Calculated properties

## bcc Ta (1 1 0), thickness t = 7.0 Å
MACE-MPA-0 (machine-learned potential) results
surface energy: 2.25 J/m²
measured: Ta (bcc, Im-3m): mean surface energy = 2.9 J/m² (best value, extrapolated to 0 K)

## TiTaGeSi3 (1 0 0) (C2, No. 5), thickness t = 4.3 Å
GGA-PBE results
work function: 4.33 eV

## AgTaO3 (R-3c)
AM05 results
volume: 12.0 Å³ per atom
measured: AgTaO3 (R3c): volume = 12.10 Å³/atom (diffraction)

## ordered Cd0.5Zn0.5Se0.5Te0.5 (11-20) (P3m1, No. 156), thickness t = 8.6 Å
MACE-MPA-0 (machine-learned potential) results
surface energy: 0.20 J/m²

## Na3Pb2 (1 1 0) (C2/m, No. 12), thickness t = 10.1 Å
GGA-PBE results
remark: doubtful
density of states within about 0.2 eV of the Fermi level: 0.420 states/eV per atom

## zinc blende CdSe (1 1 0) (F-43m, No. 216), thickness t = 4.4 Å
GGA-PBE results
electron affinity: 3.88 eV
measured: CdSe (hexagonal, P63mc): electron affinity = 4.95 eV

## KAlMo2O8 (P-3m1), (10-10) surface, 9.7 Å film
GGA-PBEsol results
remark: doubtful: it includes the strain energy of another functional's geometry
surface energy: 2.06 J/m²

## SnGeSb4Te8, Pb substituting for Sb (site 3 of 4) in a sheet, 12.5% Pb
GGA-PBEsol results
remark: doubtful
work function: 4.65 eV